Formula  Space group  System  Theory  Remark  Result  observed
tetragonal ordered Ga0.5Al0.5Sb0.25As0.75  P-4m2, No. 115  -  GW (G₀W₀@PBEsol)  -  calculated band gap 1.36 eV  -
hexagonal ordered W0.5Mo0.5SSe  P-6m2, No. 187  +1.5% [1-100] uniaxial strain, lateral dimensions fixed  PET-MAD-S 1.6+D3(BJ) (machine-learned potential)  -  strain energy per atom 3.003 meV/atom; applied uniaxial stress (σ > 0 for tension) 3.209 GPa  -
tetragonal hafnium tungsten selenide (HfWSe5)  I4mm, No. 107  -  AM05  -  DOS within ~0.2 eV of E_F 0.549 states/eV per atom  -
orthorhombic Ti-Ta-Nb-Co compound TiTaNb2Co4  Amm2, No. 38  -  DFT (PBEsol)  -  DOS within ~0.2 eV of E_F 0.924 states/eV per atom  -
trigonal HgAl2CSi  P3m1, No. 156  under 3 GPa  r2SCAN meta-GGA  -  calculated band gap 0.00 eV  -
alpha-BiBO  C2, No. 5  -2.4% uniaxial deformation along [001]  DFT (PBEsol)  without LO-TO splitting  highest optical phonon frequency at Γ 1459 cm-1  unstrained BiB3O6 (C2): highest zone-centre phonon = 1484 cm⁻¹ (single crystal, 300 K, polarized infrared reflectivity)
cubic potassium tantalum oxide  -  ε_biax = -3% in the (001) plane, all other strains zero  PET-OMat-S (machine-learned potential)  -  minimum optical phonon frequency ω_min at the Γ point (imaginary modes negative) -113.9 cm-1  -
cubic K2VSbO6  Fm-3m, No. 225  under 9 GPa  DFT (PBE)  doubtful  ε(0) 45.0  -
periclase (magnesia)  -  -0.8% uniaxial deformation along [111]  PET-OMat-S (machine-learned potential)  -  volume per atom 9.6 Å³/atom  unstrained MgO (Fm-3m): volume = 9.28 Å³/atom (77 K, diffraction)
L12 Ni3Mn  Pm-3m  -  r2SCAN meta-GGA  -  K_0 189 GPa  -
tetragonal PbCd4S4Se  I-4m2, No. 119  -1.5% (100) biaxial strain  PBE+D3  -  hole effective mass (harmonic mean over directions) 1.419 mₑ  -
SnSiC2  P3m1  -  SevenNet-l3i5 (machine-learned potential)  -  G_VRH 94.40 GPa; aggregate Young's modulus Y (VRH) 240.9 GPa; elastic stiffness coefficient c11 307.6 GPa; elastic stiffness coefficient c12 129.7 GPa; elastic stiffness coefficient c13 92.99 GPa; elastic stiffness coefficient c33 365.8 GPa  -
monoclinic Mg3MnSi2O8  P21/c, No. 14  -  r2SCAN meta-GGA  -  magnetic moment per atom 0.36 μ_B/atom  -
trigonal Ga3SbAs2  P3m1, No. 156  -  PBEsol+D3(BJ)  doubtful  elastic stiffness coefficient c44 33.25 GPa; Poisson's ratio ν_H in the Hill approximation 0.281; H_V (empirical estimate) 5.036 GPa; polycrystalline P-wave velocity 4.483 km/s; polycrystalline transverse sound velocity 2.473 km/s; θ_D^el 282.9 K  -
monoclinic platinum cobalt nickel silicide (Pt2CoNiSi4)  Pm, No. 6  -  MACE-MPA-0 (machine-learned potential)  -  K_0 182 GPa  -
rhombohedral tantalum niobium phosphide (TaNb5P6)  R32, No. 155  under 3 GPa  r2SCAN meta-GGA  -  DOS within ~0.4 eV of E_F 0.245 states/eV per atom  -
orthorhombic tungsten molybdenum oxide (W2MoO9)  Cmmm, No. 65  +2.4% uniaxial deformation along [010]  DFT (PBEsol)  doubtful: the gap is so narrow that the bands may be inverted  m_e* 0.22 mₑ  -
AuCuSn2  P-3m1  -  PET-OMAD-S (machine-learned potential)  -  enthalpy of formation -0.15 eV atom⁻¹  -
trigonal iron cobalt nickel silicide (Fe3Co4Ni2Si3)  P-3m1, No. 164  -  PET-OMat-S (machine-learned potential)  -  enthalpy of formation -0.33 eV atom⁻¹  -
tetragonal LiSbO2  P4mm, No. 99  -  GW (G₀W₀@PBE)  -  calculated band gap 2.45 eV  -
BaPb3  R-3m  -  TPSS  -  volume per atom 33.7 Å³/atom  -
monoclinic ordered In0.1Ga0.1Al0.8As  Cm, No. 8  +2% (100) biaxial strain  HSE06@PBE  -  calculated E_g (direct) 1.589 eV  -
CsSb2Se4  P-1  +1% biaxial strain in the (001) plane  DFT (PBEsol)  -  maximum first-shell bond length around cesium 4.238 Å; out-of-plane strain ε_⊥ for the (001) orientation -0.917 %  -
orthorhombic cesium lithium vanadium sulfide (Cs2LiVS4)  Fddd, No. 70  +1.2% uniaxial deformation along [010]  DFT (PBEsol)  -  lattice parameter a 5.795 Å; unit-cell edge length b 13.80 Å; c 23.92 Å; crystallographic density D_x 3.139 g/cm^3; mean nearest-neighbour (NN) spacing 2.518 Å; smallest first-neighbour distance of cesium 3.512 Å  Cs2LiVS4 (Fddd): a = 5.832, b = 13.61, c = 24.177 Å (diffraction, on the paper's own axes)
monoclinic strontium ruthenium tin oxide (Sr2RuSnO6)  C2/m, No. 12  -  DFT (PBEsol)  -  DOS within ~0.2 eV of E_F 0.488 states/eV per atom; spin polarisation in the vicinity of the Fermi level -98.93 %; largest atomic spin magnetic moment 1.345 μB  -
Sn3GeSi2N8  Pm  -  DFT (PBE)  -  smallest first-neighbour distance of silicon 1.730 Å; maximum first-shell bond length around silicon 1.842 Å  -
tetragonal Zr4CP4  I4/mmm, No. 139  +1.5% (001) biaxial strain  SCAN  -  calculated band gap 0.00 eV  -
monoclinic ordered Hf0.5Ti0.5RuO4  P2/m, No. 10  -1.2% uniaxial deformation along [100]  PET-OMAD-S (machine-learned potential)  -  volume per atom 10.9 Å³/atom  -
perovskite-type RbNbO3  Amm2  +2% biaxial strain in the (001) plane, other dimensions held  DFT (PBE)  -  calculated E_g (direct) 2.984 eV  -
Zr2TiSnS8  P2/m  -  DFT-LDA  doubtful: it includes the strain energy of another functional's geometry  enthalpy of formation -1.30 eV atom⁻¹  -
B27 iron monoboride  -  -1.5% (001) biaxial strain  DFT (PBE)  -  DOS within ~0.2 eV of E_F 0.798 states/eV per atom; spin polarisation in the vicinity of the Fermi level -71.77 %; largest atomic spin magnetic moment 1.230 μB; mean in-plane stress (negative in compression) -7.756 GPa  unstrained FeB (Pnma): ordered moment = 1.1 μB (for Fe, 4 K, magnetisation)
orthorhombic barium lead zirconium oxide (BaPbZr2O6)  Pmm2, No. 25  -  r2SCAN meta-GGA  doubtful  hole effective mass (harmonic mean over directions) 1.758 mₑ  -